Computed values

crystal & symmetry & theory & remark & result & experiment \\
\hline
GaRh2Ba & P6_3/mmc & r2SCAN+rVV10 & - & V/N 23 Å^3/atom & - \\
Bi2Au3Pd & R-3m & r²SCAN & - & mass per unit volume 14.66 g/cm3; energy relative to competing phases 89 meV atom⁻¹; cohesive energy (E_coh) 3.17 eV/atom; density of states at the Fermi level 0.52 per eV per atom & - \\
ordered MnSe0.5S0.5 & P4/nmm & r²SCAN & - & ΔE_f -1.0 eV/atom & - \\
monoclinic europium(II) iodide & - & r2SCAN+rVV10 & - & elastic shear modulus 11 GPa; elastic modulus (E) 27 GPa & - \\
CoMnF4 & I41md & r2SCAN+U & - & ΔE_f -2.7 eV/atom & - \\
NaSiBO4 & I-4 & r²SCAN & - & V/N 11 Å^3/atom & NaSiBO4 (P63): volume 10.25 Å³/atom (diffraction) \\
FeRhSb & F-43m & r²SCAN & - & calculated E_g 0.0 eV & - \\
CrKCsO4 & P3m1 & r²SCAN & the crystal is unstable & reaction energy for O2 evolution 4.64 eV per molecule & - \\
Ni9Zr2Sc & R-3m & r²SCAN & - & magnetic moment per atom 0.0 μB/atom & - \\
GaCs2IO6 & P-3m1 & r2SCAN+rVV10 & - & V/N 18 Å^3/atom & - \\
TiYO3 & R3c & r²SCAN & - & maximum local magnetic moment 0.65 μB; net magnetization 0.20 T; magnitude of the spin polarisation of the Fermi-level density of states 100 %; energy of the lowest non-ferromagnetic order relative to the ferromagnetic state 6 meV per magnetic atom & TiYO3 (Pnma): ordered moment 0.77 μB (powder, for Ti, low temperature, neutron diffraction); TiYO3 (orthorhombic GdFeO3-type perovskite, Pnma): saturation moment per atom 0.168 μB (single crystal, 5 K, SQUID magnetometry) \\
Fe3VO6 & Pna21 & r²SCAN & - & mass per unit volume 4.97 g/cm3; energy relative to competing phases 33 meV atom⁻¹; cohesive energy (E_coh) 5.48 eV/atom & - \\